Within r²SCAN, Ba7Ca2Mn5O20 [R-3m] is found to have a maximum local magnetic moment of 2.43 μB, a magnetisation μ<sub>0M</sub> of 0.00 T and an energy of the lowest non-ferromagnetic order relative to the ferromagnetic state of -21 meV per magnetic atom.

Within r²SCAN, La<sub>4</sub>LuPb<sub>3</sub>Ge [C2/m] (remark: the magnetic order is undecided) is found to have a maximum local magnetic moment of 0.05 μB, a magnetisation μ<sub>0M</sub> of 0.02 T and a Fermi-level spin polarization magnitude of 0.00 %.

Within r²SCAN, ScCr(BO<sub>3</sub>)<sub>2</sub> [R-3] (remark: the magnetic order is undecided) is found to have a maximum local magnetic moment of 2.46 μB, a magnetisation μ<sub>0M</sub> of 0.37 T and an energy of the lowest non-ferromagnetic order relative to the ferromagnetic state of 0.0 meV per magnetic atom.

Within r2SCAN+U, KCoMn<sub>2</sub>O<sub>6</sub> [P-31m] (remark: the magnetic order is undecided) is found to have a maximum local magnetic moment of 2.67 μB, a magnetisation μ<sub>0M</sub> of 0.52 T and an energy of the lowest non-ferromagnetic order relative to the ferromagnetic state of 0.0 meV per magnetic atom.

VMnCo2Sb2 [P-4m2] was studied in r²SCAN, where its maximum local magnetic moment equals 3.86 μB, its magnetisation μ<sub>0M</sub> equals 0.48 T, its Fermi-level spin polarization magnitude equals 100 % and its energy of the lowest non-ferromagnetic order relative to the ferromagnetic state equals 17 meV per magnetic atom.

Cu<sub>2</sub>PdO<sub>3</sub> [Cccm] was studied in r2SCAN+U, where its maximum local magnetic moment equals 0.63 μB, its magnetisation μ<sub>0M</sub> equals 0.00 T and its energy of the lowest non-ferromagnetic order relative to the ferromagnetic state equals -33.6 meV per magnetic atom.

Within r2SCAN+rVV10, NaCaIn<sub>4</sub>N<sub>4</sub> [P2/m] (remark: the magnetic order is undecided) is found to have a maximum local magnetic moment of 0.17 μB, a magnetisation μ<sub>0M</sub> of 0.00 T, a Fermi-level spin polarization magnitude of 0.00 % and an energy of the lowest non-ferromagnetic order relative to the ferromagnetic state of -2 meV per magnetic atom.

Within r2SCAN+U, MnO<sub>2</sub> (manganese(IV) oxide) [Pbcn] is found to have a maximum local magnetic moment of 2.51 μB, a magnetisation μ<sub>0M</sub> of 0.00 T and an energy of the lowest non-ferromagnetic order relative to the ferromagnetic state of -13 meV per magnetic atom. As measured, MnO2 (rutile, P42/mnm) has an ordered moment of 2.34 μB (for Mn, neutron scattering).